{"compound": "Hf₂ZrS₆", "system": "nanosheet, under an in-plane biaxial strain of +1%", "method": "DFT-PBE", "remark": "doubtful", "CBM effective mass [m₀]": 0.48}
{"compound": "tetragonal perovskite SrSnO₃", "method": "MACE-MPA-0+D3(BJ) (machine-learned potential)", "energy per atom referenced to the Pm-3m structure [meV/atom]": -38.81}
{"compound": "Ti2SnO6", "space_group": "C222", "method": "PBEsol0", "calculated E_g^dir [eV]": 5.800}
{"compound": "Ge2SeTe", "space_group": "Cm", "system": "Cm order with 56% unlike pairs", "method": "DFT (LDA)", "remark": "doubtful: it includes the strain energy of another functional's geometry", "enthalpy of formation [eV per atom]": -0.1}
{"compound": "NiFe", "space_group": "P-6m2", "system": "+4.5% shear strain between [1-100] and [0001]", "lab value": "unstrained Fe0.5Ni0.5 (alloy, Fm-3m): saturation moment per atom 1.69 μB (experimental value quoted from Swartzendruber et al.)", "method": "TPSS", "net magnetic moment μ [μB per atom]": 1.6}
{"compound": "GaAlSb₂", "space_group": "P-4m2", "method": "DFT-r2SCAN", "wavenumber of the lowest-lying optical phonon at the Brillouin zone centre (negative if imaginary) [cm⁻¹]": 65.01}
{"compound": "CSi₃", "space_group": "P3m1", "system": "+2.4% (0001) biaxial strain", "method": "GFN1-xTB (tight binding)", "remark": "doubtful: the gap is so narrow that the bands may be crossed or inverted", "calculated energy band gap [eV]": 0.1}
{"compound": "InAl₃P₄", "space_group": "Pm", "system": "at a pressure of 0.5 GPa", "method": "GFN1-xTB (tight binding)", "mean atomic volume [Å^3/atom]": 23}
{"compound": "SrPbRu₂O₆", "space_group": "I-42m", "system": "-2% (110) biaxial strain", "method": "DFT-PBEsol", "net magnetic moment μ [μB per atom]": 0.2}
{"compound": "fluorite-type SnO2", "space_group": "Fm-3m", "lab value": "SnO2 (rutile, P42/mnm): band gap 3.8 eV (powder, UV-vis-NIR diffuse reflectance)", "method": "rSCAN", "calculated E_g^dir [eV]": 1.698}
{"compound": "α-Zr", "space_group": "P6₃/mmc", "system": "+1% uniaxial deformation along [0001]", "method": "DFT-PBEsol", "wavenumber of the lowest-lying optical phonon at the Brillouin zone centre (negative if imaginary) [cm⁻¹]": 61.12}
{"compound": "HfGeSi₂O₈", "space_group": "I-4m2", "system": "lattice parameters set to HfSnSi₂O₈ values", "method": "DFT-PBEsol", "calculated E_g^dir [eV]": 1.085}
{"compound": "Mg₃Zn₂O₅", "space_group": "R-3m", "system": "-1.5% uniaxial deformation along [0001]", "method": "rigid-ion Morse (force field)", "mean atomic volume [Å^3/atom]": 9}
{"compound": "Ge₃Sn", "space_group": "P-4m2", "system": "-1.2% uniaxial deformation along [110]", "method": "DFT (LDA)", "near-Fermi-level density of states (DOS, window half-width ≈ 0.2 eV) [states/eV per atom]": 0.035, "energy difference ΔE with respect to the unstrained lattice [meV/atom]": 0.895, "uniaxial stress (+ tensile, − compressive) [GPa]": -0.971}
{"compound": "Tl₃NbSe₄", "space_group": "I-43m", "system": "lattice parameters set to Tl₃VSe₄ values", "method": "DFT-PBE", "CBM effective mass [m₀]": 1.20}
{"compound": "Mo₃S₄Se₂", "system": "nanosheet", "method": "HSE06@PBE", "remark": "doubtful", "CBM depth below vacuum [eV]": 3.3}
{"compound": "GeSi₃", "space_group": "C2/m", "system": "at a pressure of 2 GPa", "method": "DFT (LDA)", "calculated energy band gap [eV]": 0.4}
{"compound": "RuMo", "space_group": "P4/mmm", "method": "DFT-PBEsol", "near-Fermi-level density of states (DOS, window half-width ≈ 0.2 eV) [states/eV per atom]": 1.056, "Fermi velocity averaged over the Fermi surface [10⁵ m/s]": 6.026}
{"compound": "beta-quartz SiO₂", "system": "+1.6% (11-20) biaxial strain", "lab value": "unstrained SiO2 (amorphous, fused silica): band gap 9.0 eV (298 K)", "method": "HSE06@PBE", "calculated energy band gap [eV]": 7.3}
{"compound": "MgSn2CdS4", "space_group": "Cmmm", "system": "at 8 GPa", "method": "DFT-r2SCAN", "near-Fermi-level density of states (DOS, window half-width ≈ 0.2 eV) [states/eV per atom]": 0.136}
{"compound": "B2 MgAg", "space_group": "Pm-3m", "method": "DFT-PBE", "near-Fermi-level density of states (DOS, window half-width ≈ 0.2 eV) [states/eV per atom]": 0.280, "Fermi velocity averaged over the Fermi surface [10⁵ m/s]": 12.72}
{"compound": "wurtzite AlAs", "lab value": "AlAs (zinc blende, F-43m): smallest direct gap 3.03 eV (300 K)", "method": "DFT-HSE06", "calculated E_g^dir [eV]": 2.564}
{"compound": "In₄GaAsSb₄", "space_group": "R-3m", "method": "DFT-PBEsol", "calculated energy band gap [eV]": 0.0}
{"compound": "ScSnSe₂I", "space_group": "I-4m2", "method": "DFT (LDA)", "enthalpy of formation [eV per atom]": -0.9}